DFT results

* Al1 In2 Sb3 [No. 44]: PBEsol (remark: doubtful: the gap is so narrow that the bands may be inverted) me* 0.02 mₑ
* B2 P1 Sb1 [No. 160], -1.5% [0001] uniaxial strain: r²SCAN+D4 me* 0.31 mₑ
* ordered Sc0.5Ga0.5N [No. 156], constrained to the ScInN2 lattice: PW91+SOC me* 0.17 mₑ
* zinc-blende BeS: PBE me* 0.37 mₑ
* K1 S2 Y1 [No. 166]: PBE me* 0.56 mₑ
* Al1 B1 P2 [No. 115], constrained to the GaBP2 lattice: PBEsol me* 0.41 mₑ
* zinc-blende AlP [F-43m], +1% uniaxial strain along [001]: GLLB-SC me* 0.33 mₑ
* F6 Na1 Sb1 [No. 225], +3% strain along the [111] axis, no transverse cell relaxation: PBEsol me* 0.88 mₑ
* GaAlP2 [P-4m2], +1.2% biaxial strain in the (110) plane: optB88-vdW me* 0.19 mₑ
* cubic antiperovskite Ca3NBi: PBE me* 0.15 mₑ
* zinc-blende BP [F-43m], -4.5% biaxial strain in the (111) plane, other dimensions held: PBE+D3(BJ) me* 0.37 mₑ [measured: unstrained BP (zincblende, F-43m): electron mass 0.67 m_e (300 K)]
* CaCN2 [R-3m], on the lattice of CdCN2: LDA me* 0.58 mₑ
* c-BN: PBE me* 0.39 mₑ
* defect chalcopyrite CdGa2S4 [I-4]: LDA me* 0.21 mₑ [measured: electron mass 0.19 m_e (single crystal, in the basal plane, 10 K, analysis of measured exciton spectra)]
* InAlN2 [R3m]: r2SCAN me* 0.16 mₑ
* In1 N4 Sc2 Y1 [No. 166]: PBE me* 0.39 mₑ